| crystal | symmetry | case | method | remark | result | measured |
|---|---|---|---|---|---|---|
| hafnium titanium oxide (Hf2Ti2O) | P4/mmm | - | MACE-MPA-0 (machine-learned potential) | - | minimum optical phonon frequency ω_min at the Γ point (imaginary modes negative) -48.83 cm^-1 | - |
| barium tin lead oxide (Ba2SnPbO6) | C2/m | - | MACE-MPA-0 (machine-learned potential) | without LO-TO splitting | top zone-centre optical mode 638 cm^-1 | - |
| KTl2TaO4 | Cm | -1% biaxial strain in the (001) plane | HSE06 | - | calculated E_g^dir 4.074 eV | - |
| BAl3Sb4 | R3m | under 0.5 GPa pressure | r²SCAN | - | ΔV/V -0.813 % | - |
| ordered CsAgSe0.5Te0.5 | P-6m2 | - | HSE06 | - | atomic volume 35.7 A^3/atom | - |
| tantalum molybdenum boride (TaMoB2) | Amm2 | - | r²SCAN | - | atomic volume 10.8 A^3/atom | - |
| Pt2CuIn intermetallic | I4/mmm | - | RPA@r2SCAN | - | E_form -0.46 eV atom⁻¹ | - |
| MgTe | Fm-3m | +3% biaxial strain in the (111) plane | LAK | - | atomic volume 28.3 A^3/atom | unstrained MgTe (P63mc): volume = 32.42 Å³/atom (diffraction) |
| ordered Sc0.4In0.4Al0.2N | R-3m | under 1.5 GPa pressure | r²SCAN | - | minimum optical phonon frequency ω_min at the Γ point (imaginary modes negative) 97.81 cm^-1; orientation-averaged phonon thermal conductivity at 300 K 8.629 W/mK; lattice thermal conductivity perpendicular to the c axis at 300 K 9.599 W/mK; lattice contribution to the c-axis thermal conductivity at 300 K 6.689 W/mK; κ_l,avg (300 K, no isotope scattering) 8.637 W/mK | - |
| potassium lanthanum silver iodide (KLaAg2I6) | R3 | - | PET-OMAD-S+D3(BJ) (machine-learned potential) | - | E_form -1.13 eV atom⁻¹ | - |
| Ba2MgTe2F2 | P-4m2 | - | PBEsol+D3 | - | E_form -2.55 eV atom⁻¹ | - |
| copper nickel iodide (Cu2NiI4) | I-42m | - | TASK | - | max. atomic spin moment m_s 1.167 Bohr magnetons | - |
| Zn4SSe3 | P3m1 | -0.5% biaxial strain in the (0001) plane | GW (G0W0@HSE06) | - | calculated energy band gap 3.05 eV | - |
| ZrRuFeSn intermetallic | F-43m | - | HSE06 | - | calculated E_g^dir 1.306 eV | - |
| TaV2Ru | F-43m | - | r²SCAN | - | electrical resistivity at 300 K 10.2 μΩ cm | - |
| defect chalcopyrite CdIn2Te4 | - | under 3 GPa pressure | r²SCAN | without LO-TO splitting | top zone-centre optical mode 190 cm^-1 | CdIn2Te4 (I-42m) at ambient pressure: highest zone-centre phonon = 169 cm⁻¹ (infrared reflectivity) |